Calculated properties

crystal  symmetry  system  functional  remark  highest zone-center phonon [cm⁻¹]  observed
LaSeO  Cmce, orthorhombic  -  MACE-MPA-0 (machine-learned potential)  without LO-TO splitting  435  -
Ga3AlBAs5  R3m  -  GFN1-xTB (tight binding)  without LO-TO splitting  601  -
InCuAu₄  F4̄3m, cubic  -  DFT-r2SCAN  without LO-TO splitting  233  -
V₃Zr  P4/nmm, tetragonal  -  DFT-r2SCAN  without LO-TO splitting  273  -
LaCsAs  Imm2, orthorhombic  -  PET-OMat-S (machine-learned potential)  without LO-TO splitting  160  -
PbFeTeO₆  P312, trigonal  -  PET-OMat-S (machine-learned potential)  doubtful: it relaxed to a cell whose proportions differ from the given one's by over 8%; without LO-TO splitting  615  -
AlCu₉NiIr  P3m1, trigonal  -  PET-OMat-S (machine-learned potential)  without LO-TO splitting  290  -
Ag₃IrSr₄  R3̄m, rhombohedral  -  HISS  without LO-TO splitting  135  -
ZnCuIrMn  F4̄3m, cubic  -  PET-OMat-S (machine-learned potential)  not the ground state; without LO-TO splitting  216  -
C₂H₆Br₂SSe  P2₁/c, monoclinic  under 0.5 GPa  r2SCAN+D3(BJ)  without LO-TO splitting  3183  -
C10H8N2S  P-1  at 3 GPa  r2SCAN+D3(BJ)  without LO-TO splitting  3259  -
AgCuZnSiTe4  I-4  -  DFT-r2SCAN  without LO-TO splitting  342  -
Ga₃Al₉N₂  P3̄m1, trigonal  -  DFT-HSE06  without LO-TO splitting  812  -
SnTiN₂H₂  P4mm, tetragonal  -  DFT-PBEsol  without LO-TO splitting  900  -
VTa₃C₂P₂  P3̄m1, trigonal  -  DFT-PBEsol  without LO-TO splitting  665  -
MgTa₂O₆ (magnesium tantalate)  C2/m, monoclinic  -  CHGNet 0.3.0+D3(BJ) (machine-learned potential)  without LO-TO splitting  873  -
HfAl₂PbO₆  Amm2, orthorhombic  -  DFT-PBEsol  without LO-TO splitting  802  -
Ni₂PdNbSi₄  Pm, monoclinic  -  SevenNet-l3i5 (machine-learned potential)  without LO-TO splitting  437  -
CuCd2ScTe4  I-42m  -  GAM  without LO-TO splitting  212  -
Pb₂AlCo₂  P3̄m1, trigonal  -  DFT-HSE06  without LO-TO splitting  347  -
Ga₄MgLa  P6/mmm, hexagonal  -  PET-OMAD-S (machine-learned potential)  without LO-TO splitting  208  -
AgIr₇  Fm3̄m, cubic  -  DFT-PBEsol  without LO-TO splitting  235  -
C₁₂H₄N₄S₃  Pna2₁, orthorhombic  under 1.5 GPa  rVV10  without LO-TO splitting  3154  -
C₁₀H₆Cl₂N₂S₂  P1̄, triclinic  -  r2SCAN+D3(BJ)  without LO-TO splitting  3210  -
dolomite CaMgC2O6  R-3  -  DFT-r2SCAN  without LO-TO splitting  1453  highest zone-centre phonon 1441 cm⁻¹ (295 K, Raman)
SnSi₄C₅  Cm, monoclinic  -  PET-OMat-S (machine-learned potential)  without LO-TO splitting  844  -
Al₃Ga₂Sc₃As₈  Cmm2, orthorhombic  -  PET-OMAD-S (machine-learned potential)  without LO-TO splitting  361  -
Na₂RbP  R3m, rhombohedral  -  DFT-PBEsol  without LO-TO splitting  230  -
CdMnSc₂C  P4/mmm, tetragonal  -  DFT-PBEsol  not the ground state; doubtful; without LO-TO splitting  726  -
UPAs  P4/nmm, tetragonal  -  DFT-PBEsol  without LO-TO splitting  304  -
HfGeS₄  I4₁/a, tetragonal  -  SevenNet-l3i5 (machine-learned potential)  without LO-TO splitting  361  -
Cd₂YbP₂  P3̄m1, trigonal  -  MACE-MPA-0 (machine-learned potential)  without LO-TO splitting  254  -